Calculated properties

Calculations on a neutral F vacancy (V_F) (2-fold site) in orthorhombic MgF2 [Imma] (F-rich environment, 24 atoms per supercell) with SevenNet-l3i5 (machine-learned potential) yield a formation enthalpy of 6.47 eV.
With HSE06@PBE, we obtain for monoclinic In2GaAl3N6 [Cm] a calculated largest gap near E_F of 2.603 eV and a calculated highest occupied to lowest unoccupied eigenvalue gap of 2.603 eV.
With GFN1-xTB (tight binding), we obtain for zinc blende AlAs [F-43m] a highest zone-center phonon frequency of the computed cell of 352.9 cm^-1.
Calculations on the (100) surface plane of tetragonal LaZnSbO [P4/nmm] (film thickness 4.2 Å) with PBEsol yield an ionisation energy of 3.57 eV.
Calculations on a sheet of orthorhombic CrSBr [Pmmn] (1 layer thick) with rVV10 yield a highest spin magnetic moment among all atomic sites of 2.691 μB.
With MACE-MPA-0 (machine-learned potential), we obtain for rhombohedral CaPbZrHfO6 [R3m] a highest zone-center phonon frequency of the computed cell of 784.4 cm^-1.
With WC, we obtain for the (001) surface of LaNbO4 [I41/a] (11.5 Å film) an ionisation energy of 6.71 eV.
With r²SCAN, we obtain for the (100) surface of TaSiAs [P4/nmm] (7.0 Å film) an average distance from each atom to its closest neighbor of 2.560 angstrom, a height difference between the highest and lowest nuclei in the film of 5.221 angstrom and a shortest interatomic distance of 2.452 angstrom.
Calculations on a sheet of orthorhombic Sb2Te3 [Pnma] (1 layer thick) with PBE+D3(BJ) yield an ionisation energy of 4.79 eV.
Calculations on the (100) surface plane of tetragonal HfSi4C5 [I-4] (film thickness 7.1 Å) with MS2 (remark: doubtful: it includes the strain energy of another functional's geometry) yield a surface energy σ of 3.61 J/m2.
Calculations on the (010) surface of Si2N2O [Cmc21] (11.1 Å film) with vdW-DF-cx (remark: doubtful: it includes the strain energy of another functional's geometry) yield a surface energy σ of 2.36 J/m2.
With r²SCAN, we obtain for a Ga-on-Cd substitution (Ga_Cd) (site 2 of 3) in rhombohedral MgCd3Te4 [R3m] (1/12 substitution) (remark: doubtful: the moment doesn't fit the electron count, so bands are partly filled on this k-mesh) a cell spin magnetic moment of 0.630 μB and a highest spin magnetic moment among all atomic sites of 0.135 μB.
With LDA (VWN), we obtain for monoclinic Hf2ZrS4Se2 [C2/m] a calculated lowest direct band-gap energy E_dir of 0.728 eV.
Calculations on an O-on-P substitution (O_P) (next to 2 Al and 2 Ga) in monoclinic GaAlInP2As [Cm] (1/12 substitution) with r²SCAN yield a lattice parameter a of 17.30 angstrom, a cell parameter along the b axis of 3.951 angstrom, a unit-cell edge length c of 8.092 angstrom, a ⟨d⟩ from the doped site to its 4 NNs of 2.330 angstrom and a volumetric strain based on volume per atom of -1.550 %.
With r²SCAN, we obtain for Sb substituting for Sn (next to 1 Ge and 3 Si) in Sn2GeSi [R3m] (25% Sb) a density of states N(E) averaged over approximately E_F ± 0.4 eV of 0.247 states/eV per atom.
Calculations on a Ge-on-Bi substitution (Ge_Bi) in trigonal In2GaP2Bi [P3m1] (1/4 substitution) with LDA yield a density of states N(E) averaged over approximately E_F ± 0.4 eV of 0.114 states/eV per atom.
With PBEsol, we obtain for the (101) surface plane of anti-ThCr2Si2-type Gd2BiO2 (film thickness 7.4 Å) a density of states N(E) averaged over approximately E_F ± 0.2 eV of 0.282 states/eV per atom, a spin polarization around the Fermi energy of -30.67 % and a highest spin magnetic moment among all atomic sites of 6.762 μB.
Calculations on tetragonal HfZrO4 [P-4m2] with LDA yield a calculated largest gap near E_F of 4.157 eV and a calculated highest occupied to lowest unoccupied eigenvalue gap of 4.157 eV.
In the lab, bulk ReSSe (alloy, P-1) shows an optical gap of 1.39 eV (exciton peak in optical absorption). With PBE+D3(BJ), we obtain for a sheet of ReSSe [R3m] (1 layer) a calculated bandgap energy of 0.00 eV.
Calculations on a sheet of Sn2GeS5Se with revPBE (remark: doubtful: it includes the strain energy of another functional's geometry) yield a mixing energy relative to isostructural Sn3S5Se and Ge3S5Se sheets of 10.27 meV atom⁻¹.
Calculations on the (100) surface plane of tetragonal Li2MgZrO4 [I-4m2] (film thickness 4.2 Å) with HSE06 yield an ionisation energy of 6.26 eV.
Calculations on a neutral O vacancy (site 2 of 6) in HfZr3O8 [Amm2] (24-atom cell) with r²SCAN yield a maximum host-atom displacement of 0.086 angstrom.
With PBEsol, we obtain for a (100) film of Pd2Ni3 (approx. thickness: 7 Å, orientation: {211} (parent cubic basis), substitution: Pt for outermost Pd) a total magnetic moment per atom of 0.59 μ_B/atom.
Calculations on MoSeTe [P-3m1] with PBE+D3(BJ) yield a lattice parameter a of 3.386 angstrom, a unit-cell edge length c of 13.23 angstrom, a ρ of 7.645 g cm⁻³, an average distance from each atom to its closest neighbor of 2.596 angstrom and a mean interlayer spacing ⟨d⟩ of 6.617 angstrom.